Calculated properties

Li₁₆Nb₂N₈O in R-3, -0.8% biaxial strain in the (0001) plane by HSE06@PBE → calculated bandgap energy 4.58 eV
CaCdIn₁₀ in P6/mmm by r2SCAN+rVV10 → V/N 28.2 Å3/atom
Ru₂Ni in C2/m by GGA-PBE → N(E) within ~0.2 eV of EF 1.184 states/eV per atom
In2BAlN4 in Pm by GGA-PBE → CBM effective mass 0.14 mₑ
tungsten(IV) sulfide in P6₃/mmc, +1.5% uniaxial strain along [1-100], other dimensions held by PBE+D3(BJ) (remark: without LO-TO splitting) → top zone-centre optical mode 434 1/cm [observed: unstrained WS2 (P63/mmc): highest zone-centre phonon 438.3 cm⁻¹ (powder, 300 K, infrared reflectance)]
SrCaCu₂Se₄ in P4/mmm by GGA-PBE → theoretical density 4.851 g/cm^3, mean NN distance 2.642 Å, a-axis lattice constant 4.895 Å, unit-cell edge length c 8.152 Å, average nearest-neighbor distance at the 2-coordinate Se site 2.461 Å
wurtzite beryllium telluride, -2.25% biaxial strain in the (0001) plane by GGA-PBEsol → strain energy 10.75 meV atom⁻¹, mean in-plane normal stress in the tension-positive convention -3.623 GPa
Pb2SnZr3O9 in P-3m1 by r2SCAN meta-GGA → CBM effective mass 0.32 mₑ
NaLi3H4 in Pmmm, +1.5% biaxial strain in the (100) plane by DFT-LDA → directional harmonic mean hole mass ⟨1/mh*⟩⁻¹ 0.612 mₑ
Sc3InN4 in R-3m, -4.5% uniaxial strain along [0001] by PET-MAD-S 1.6 (machine-learned potential) → V/N 11.3 Å3/atom
LiMnAs in P4/nmm by r2SCAN meta-GGA → net magnetic moment μ 0.00 μB per atom
A-type scandium sesquioxide by GGA-PBEsol → elastic constant C33 217.2 GPa, elastic constant C44 98.35 GPa